First-principles data

When ScHfNi4Al2 (space group P-6m2) is calculated with HSEsol, the elastic stiffness c33 is 211.0 GPa, the elastic stiffness c44 is 44.35 GPa, the Hill-averaged Poisson ratio is 0.346, the isotropic aggregate V_P is 5.406 km s⁻¹, the shear sound speed (polycrystalline) is 2.624 km s⁻¹ and the Debye temperature (elastic) is 364.6 K. When Li₈Ni (space group No. 139) is calculated with SG4, the density of states N(E) averaged over approximately E_F ± 0.2 eV is 0.444 states/eV per atom. When CaAl2S4 (space group I422) (+1.6% uniaxial strain along [100], other dimensions held) is calculated with PBEsol (remark: doubtful), the hole conductivity effective mass (directional harmonic mean) is 1.123 mₑ. When MoMnF₆ (space group No. 194) is calculated with TM (remark: doubtful: it includes the strain energy of another functional's geometry), the formation enthalpy is -2.0 eV/atom. We ran OFR2 on Pt₂V (space group No. 141) and found that its calculated bandgap is 0.0 eV. We ran PET-OMat-S (machine-learned potential) on AuCuNiSr (space group No. 6) (biaxial ε_∥ = +0.5%, (100) plane) and found that its atomic volume is 21 Å^3/atom. We ran r²SCAN+rVV10 on α-NiMoO4 (space group C2/m) and found that its average electron effective mass is 2.07 mₑ. When SnV (space group No. 191) (biaxial ε_∥ = +1%, (101̄0) plane) is calculated with r²SCAN, the calculated bandgap is 0.0 eV. When Mg₂CaAs₂O₈ (space group No. 148) is calculated with SevenNet-0 (machine-learned potential), the incompressibility is 64 GPa. We ran PBEsol on SnAgPd₂ (space group No. 123) (at the lattice parameters of Pd₂CuSn) and found that its Debye temperature (elastic) is 315.8 K. We ran rev-vdW-DF2 on AsOF (space group P21) (+1% biaxial strain in the (010) plane) and found that its calculated bandgap is 3.8 eV. When HfPd3Si4 (space group Pm) is calculated with PET-OMat-S (machine-learned potential), the arithmetic mean of the Voigt and Reuss shear moduli is 26.59 GPa, the isotropic Young's modulus in the Voigt–Reuss–Hill (VRH) scheme is 74.53 GPa, the Hill-averaged Poisson ratio is 0.401, the isotropic aggregate V_P is 4.563 km s⁻¹, the shear sound speed (polycrystalline) is 1.853 km s⁻¹ and the Debye temperature (elastic) is 246.1 K. We ran TASK on AgYS2 (space group R3m) and found that its hole conductivity effective mass (directional harmonic mean) is 0.732 mₑ and its median photon energy hν for optical transitions is 6.890 eV. We ran PBEsol+U+D3(BJ) on LuSc2ZnN (space group P4/mmm) and found that its elastic stiffness c33 is 253.5 GPa, its elastic stiffness c44 is 80.97 GPa, its Hill-averaged Poisson ratio is 0.211, its isotropic aggregate V_P is 5.754 km s⁻¹, its shear sound speed (polycrystalline) is 3.482 km s⁻¹ and its Debye temperature (elastic) is 447.5 K. We ran r²SCAN+SOC on In₂Ag₂MgSr (space group No. 164) (biaxial ε_∥ = -0.5%, (0001) plane) and found that its atomic volume is 25 Å^3/atom. When UAg2Si2 (space group I4/mmm) is calculated with PBEsol+SOC, the density of states N(E) averaged over approximately E_F ± 0.4 eV is 1.297 states/eV per atom, the largest local spin magnetic moment μ_spin is 1.825 Bohr magnetons and the maximum on-site orbital magnetic moment (absolute value) is 2.474 Bohr magnetons. We ran r²SCAN on Al₄NiCo₂Ru (space group No. 123) (biaxially strained by +2.4% in the (100) plane, cell otherwise fixed) and found that its magnetic moment per atom is 0.1 μB per atom. We ran r²SCAN on RuTi₂Si₂ (space group No. 127) (under uniaxial strain of -2.4% in the [100] direction, other dimensions fixed) and found that its calculated bandgap is 0.0 eV. We ran HSE06 on ZrNi2Si2 (space group I4/mmm) (+4.5% shear strain between [100] and [001]) and found that its density of states N(E) averaged over approximately E_F ± 0.2 eV is 0.374 states/eV per atom. We ran PBEsol on HgLi₂SiSe₃Te (space group No. 8) and found that its formation enthalpy is -0.6 eV/atom. We ran PET-MAD-S 1.6+D3(BJ) (machine-learned potential) on C₄H₄N₈ (space group No. 14) (at a pressure of 0.5 GPa) and found that its atomic volume is 10 Å^3/atom. As measured, C4H4N8 (P21/c) at ambient pressure has a volume of 10.18 Å³/atom (100 K, diffraction). We ran HSE06 on PdCu (space group Pmmn) (on the lattice of PdAg) and found that its calculated bandgap is 0.0 eV. Measurements on unstrained PdCu (Pm-3m) find a band gap of 0 eV (metallic, no gap). We ran MACE-MPA-0 (machine-learned potential) on CoRuMn₁₄ (space group No. 123) and found that its formation enthalpy is 0.0 eV/atom. We ran rigid-ion Morse (force field) on ordered Sn₀.₅Si₀.₅O₂ (space group No. 149) (biaxial ε_∥ = +1.5%, (0001) plane) and found that its atomic volume is 21 Å^3/atom. We ran PBEsol+D3(BJ) on HgCa₂O₃ (space group No. 164) and found that its lowest zone-center optical phonon frequency (negative if imaginary) is 97.66 cm⁻¹. When CdNi₈ (space group No. 139) is calculated with HISS (remark: doubtful: the cell isn't fully relaxed), the magnetic moment per atom is 0.9 μB per atom. When Ga3BP4 (space group I-42m) (at 12 GPa) is calculated with GLLB-SC, the average electron effective mass is 0.31 mₑ. When Ta₆O (space group No. 12) (at a pressure of 3 GPa) is calculated with r²SCAN, the density of states N(E) averaged over approximately E_F ± 0.4 eV is 0.574 states/eV per atom. When AlTaK₂O₆ (space group No. 123) (ordered, space group P4/mmm, 33% unlike pairs) is calculated with PBEsol, the total-energy difference E − E(ordered Fm3̄m) is 31.63 meV atom⁻¹. We ran SevenNet-0 (machine-learned potential) on ZnLiAg₈La₁₀ (space group No. 139) and found that its atomic volume is 28 Å^3/atom. When Mg₄PbSe₂Te₃ (space group No. 119) is calculated with PBEsol, the atomic volume is 32 Å^3/atom. We ran LDA on Mn5Ir (space group Amm2) (remark: doubtful: it includes the strain energy of another functional's geometry) and found that its formation enthalpy is -0.1 eV/atom.